Calculated properties

Task: estimate the anisotropic Eliashberg theory in PBEsol result for tetragonal LaPtSi (space group No. 109).
Answer: superconducting transition temperature from anisotropic Eliashberg theory 6.2 K
When LaPtSi (I41md) is measured, the superconducting temperature is 3.48 K (tI12).

Q: What does HSE06 give for Cu2CdGa2Te5 (space group C2)?
A: The theoretical smallest direct gap is 1.21 eV.

Q: What does r2SCAN give for rhombohedral Ga2Li3 (space group No. 166)?
A: The density is 3.57 g/cm^3, the energy above the lowest-energy combination of other phases is -3 meV atom⁻¹, the cohesive energy is 2.44 eV atom⁻¹ and the DOS(EF) is 0.18 per eV per atom.

Task: estimate the r2SCAN result for AlB2-type tungsten diboride.
Answer: density 13.00 g/cm^3, energy above the lowest-energy combination of other phases 319 meV atom⁻¹, cohesive energy 6.83 eV atom⁻¹ and DOS(EF) 0.43 per eV per atom
Measurements on WB2 (hexagonal) find a density of 12.75 g/cm³.

Task: estimate the r2SCAN+rVV10 result for wolframite-type scandium niobate.
Answer: heat of formation -3.41 eV atom⁻¹

Q: What does HSE06 give for monoclinic BaH4O6 (space group No. 15)?
A: The theoretical electronic band gap is 5.16 eV.

Q: What does r2SCAN give for BaCu2Ge2O7 (space group Pnma)?
A: The mean atomic volume is 13.9 Å3/atom.
Measurements on BaCu2Ge2O7 (Pnma) find a volume of 13.83 Å³/atom (diffraction).

Q: What does r2SCAN give for tetragonal Ac2O2Te (space group No. 139)?
A: The heat of formation is -3.28 eV atom⁻¹.

Task: estimate the r2SCAN+rVV10 with independent particles and HSE06's gap, where absorption reaches 1 per μm result for Ba2CaMoO6 (space group Fm-3m) (remark: 0.41 eV above the gap).
Answer: photon energy at which the absorption coefficient reaches 1 μm⁻¹ 3.89 eV

Q: What does r2SCAN give for monoclinic Li5O5Sb (space group No. 12)?
A: The electronic contribution to the dielectric constant from r2SCAN is 3.04.

Task: estimate the r2SCAN+rVV10 result for zinc blende boron phosphide.
Answer: density 2.98 g/cm^3, energy above the lowest-energy combination of other phases -305 meV atom⁻¹ and cohesive energy 5.42 eV atom⁻¹
As measured, it has a density of 2.97 g/cm³ (sphalerite, theoretical (X-ray) density) and a cohesive energy of 984 kJ/mol (heats of formation).

Q: What does r2SCAN give for hexagonal Y2O2S (space group P-3m1)?
A: The density is 4.89 g/cm^3, the energy above the lowest-energy combination of other phases is -105 meV atom⁻¹ and the cohesive energy is 6.89 eV atom⁻¹.
In experiments on it, the density is 4.9 g/cm³ (hexagonal).

Task: estimate the r2SCAN result for tetragonal InO10Sn2Ta3 (space group No. 123).
Answer: electron effective mass 0.58 m_e

Task: estimate the r2SCAN result for Y3Ni2Rh2Pb13 (space group P4232).
Answer: heat of formation -0.23 eV atom⁻¹

Q: What does r2SCAN give for orthorhombic S4SnSr3 (space group No. 36)?
A: The mean atomic volume is 27.5 Å3/atom.

Q: What does r2SCAN give for K3Si3B2O10Cl (space group P1)?
A: The density is 2.67 g/cm^3 and the cohesive energy is 5.81 eV atom⁻¹.

Task: estimate the r2SCAN result for monoclinic NaAl(SO4)2 (sodium aluminum sulfate) (space group No. 12).
Answer: density 2.88 g/cm^3, energy above the lowest-energy combination of other phases -5 meV atom⁻¹ and cohesive energy 4.79 eV atom⁻¹
Experiment gives it a density of 2.85 g/cm³ (monoclinic).

Task: estimate the PBE result for hexagonal AsPdPt (space group No. 189).
Answer: magnetization M 0.00 μB/atom

Task: estimate the the learned potential PET-OMATPES result for orthorhombic F2La3Si3 (space group No. 63).
Answer: ΔE_MLIP (lowest alternative structure found minus the crystal, each at its MLIP-relaxed geometry) 77 meV atom⁻¹

Q: What does r2SCAN give for cubic BaF6Th (space group No. 200)?
A: The ε_inf is 3.07, the frequency of the softest optical mode at the Brillouin-zone center is -149 cm-1 and the highest Γ-point phonon frequency including LO–TO splitting is 541 cm-1.

Q: What does PBEsol give for RbReO3 (space group Pm-3m)?
A: The mean atomic volume is 12.1 Å3/atom.

Q: What does r2SCAN+rVV10 give for monoclinic Cl6Li3Tl (space group No. 12)?
A: The εs is 9.9.

Task: estimate the PBEsol result for rhombohedral Ca2GaPd3 (space group No. 166).
Answer: electron-phonon resistivity at 300 K along the direction of highest conductivity 8.86 μΩ-cm, resistivity anisotropy ρ_max/ρ_min 2.24, resistivity due to phonon scattering at 77 K, calculated with Ziman's formula 2.43 μΩ-cm, phonon-limited TCR at 300 K 0.35 % per K, Drude relaxation time at 300 K 17.2 fs and DFT-PBEsol intraband plasma frequency 4.50 eV

Q: What does r2SCAN+rVV10 give for Y2AgHg3 (space group Pmm2)?
A: The transport spin polarization (negative if minority spins dominate) is 0.0 %, the rms electron velocity at the Fermi level is 6.01 10⁵ m/s, the minimum plasma frequency over all directions is 3.81 eV, the resistivity scaling figure of merit ρ0 × λ is 15.8 10⁻¹⁶ Ω m², the ρλ along the best axis is 10.1 10⁻¹⁶ Ω m² and the worst-axis ρλ product is 23.4 10⁻¹⁶ Ω m².

Q: What does scattering in proportion to the density of states in r2SCAN with spin-orbit coupling give for tetragonal CaMgSn2Sr2 (space group No. 115) (temperature: 300, doping: 20)?
A: The thermopower at 300 K for electron doping of 10²⁰ cm⁻³ in the DOS scattering model is -111 μV/K and the S (p = 10²⁰ cm⁻³, T = 300 K, τ⁻¹ ∝ DOS) is 25 μV/K.

Q: What does r2SCAN, from the optical spectrum give for Li2CuSn2 (space group P-3m1)?
A: The plasma frequency of the conduction electrons is 5.48 eV.

Task: estimate the r2SCAN+rVV10 result for orthorhombic Rb3Se4Ta (space group No. 62).
Answer: magnetization M 0.00 μB/atom

Task: estimate the r2SCAN+rVV10 result for tetragonal AgKSe (space group No. 129).
Answer: min. optical phonon freq. 45 cm-1, highest Γ-point phonon frequency including LO–TO splitting 172 cm-1 and total bandwidth of hyperbolic dispersion 37 cm-1

Task: estimate the r2SCAN result for Ti5Se4 (space group I4/m).
Answer: mean atomic volume 18.2 Å3/atom

Q: What does r2SCAN+rVV10 give for rhombohedral Au2CsZn (space group No. 166)?
A: The mean atomic volume is 28.7 Å3/atom.

Q: What does r2SCAN+rVV10 give for tetragonal MgNa2SnTe4 (space group No. 82)?
A: The theoretical electronic band gap is 1.51 eV.

Q: What does r2SCAN+rVV10 give for orthorhombic Li4O16Si7 (space group No. 42)?
A: The magnetization M is 0.00 μB/atom.